First-principles data

LaNi₄ [R3̄m]
functional: r²SCAN
shear elastic modulus: 42 GPa
Young's modulus E: 113 GPa

CaPd₃Se₄ [Pm3̄n]
functional: r²SCAN
shear elastic modulus: 23 GPa
Young's modulus E: 64 GPa

Hf₃Au₄Sn₄ [Cm]
functional: r²SCAN
shear elastic modulus: 43 GPa
Young's modulus E: 113 GPa

Ta2W4PdAu [Pmma]
functional: r²SCAN
shear elastic modulus: 111 GPa
Young's modulus E: 293 GPa

Y₂₃Ir₂₀ [R3̄m]
functional: r²SCAN
shear elastic modulus: 51 GPa
Young's modulus E: 135 GPa

Mn₃SnC [Pm3̄m]
functional: r²SCAN
shear elastic modulus: 62 GPa
Young's modulus E: 153 GPa

TiWO₅ [P4/n]
functional: r²SCAN+U+rVV10
shear elastic modulus: 45 GPa
Young's modulus E: 101 GPa

Zr₂Ge₃Te [Cmcm]
functional: r²SCAN
shear elastic modulus: 43 GPa
Young's modulus E: 100 GPa

NaBiO₃ [Pnma]
functional: r²SCAN
shear elastic modulus: 69 GPa
Young's modulus E: 169 GPa

Hf₂Zr₃Nb₃N₈ [Im3̄m]
functional: r²SCAN
shear elastic modulus: 146 GPa
Young's modulus E: 376 GPa

Li₃MgNbO₅ [P1̄]
functional: r²SCAN
shear elastic modulus: 77 GPa
Young's modulus E: 189 GPa

Zr₈TiNbZn₂Sb₄ [I4̄2m]
functional: r²SCAN
shear elastic modulus: 64 GPa
Young's modulus E: 164 GPa

TmTaO4 [P2/c]
functional: r²SCAN
shear elastic modulus: 78 GPa
Young's modulus E: 200 GPa

Fe₁₅Co₁₂Cu₂Ga₃ [R3̄m]
functional: r²SCAN
shear elastic modulus: 74 GPa
Young's modulus E: 196 GPa

Rb₂CO₃ [P2₁/c]
functional: r²SCAN+rVV10
shear elastic modulus: 13 GPa
Young's modulus E: 34 GPa

BaNiO₃ [R3̄m]
functional: r²SCAN+U
shear elastic modulus: 48 GPa
Young's modulus E: 124 GPa

Ga₄AlN₅ [P4̄m2]
functional: r²SCAN+rVV10
shear elastic modulus: 116 GPa
Young's modulus E: 291 GPa

SrNiO₃ [Pnma]
functional: r²SCAN
shear elastic modulus: 51 GPa
Young's modulus E: 130 GPa

In₂GeTe [P4̄m2]
functional: r²SCAN+rVV10
shear elastic modulus: 21 GPa
Young's modulus E: 55 GPa

Hf₅TlPbB₈ [P3m1]
functional: r²SCAN
shear elastic modulus: 111 GPa
Young's modulus E: 262 GPa

PrErS₃ [P2₁/m]
functional: r²SCAN
shear elastic modulus: 41 GPa
Young's modulus E: 104 GPa

RbK₂Tl₂In₂I₇ [I4/mmm]
functional: r²SCAN
shear elastic modulus: 6 GPa
Young's modulus E: 15 GPa

BiSc3S6 [R3]
functional: r²SCAN
shear elastic modulus: 33 GPa
Young's modulus E: 88 GPa

CsGe3P3 [C2/m]
functional: r²SCAN+rVV10
shear elastic modulus: 17 GPa
Young's modulus E: 43 GPa

CCTO (CaCu₃Ti₄O₁₂)
functional: r²SCAN+U
shear elastic modulus: 124 GPa
Young's modulus E: 314 GPa
lab value: Young's modulus 256 GPa (powder, instrumented indentation)

Pb₂Bi₂O₄Se [I4/mmm]
functional: r²SCAN+rVV10
shear elastic modulus: 20 GPa
Young's modulus E: 53 GPa

Zr3O [Imma]
functional: r²SCAN
shear elastic modulus: 82 GPa
Young's modulus E: 205 GPa

NaLi2Mg6Ga3Te12 [P1]
functional: r²SCAN+rVV10
shear elastic modulus: 11 GPa
Young's modulus E: 29 GPa

LaYO₂(O₂) [Cm]
functional: r²SCAN
shear elastic modulus: 57 GPa
Young's modulus E: 152 GPa

TiVC2 [R-3m]
functional: r²SCAN
shear elastic modulus: 217 GPa
Young's modulus E: 522 GPa

Mn₅FeGe₃ [P6₃/mcm]
functional: r²SCAN
shear elastic modulus: 46 GPa
Young's modulus E: 119 GPa

CaThGe₃O₉ [R3̄]
functional: r²SCAN
shear elastic modulus: 78 GPa
Young's modulus E: 205 GPa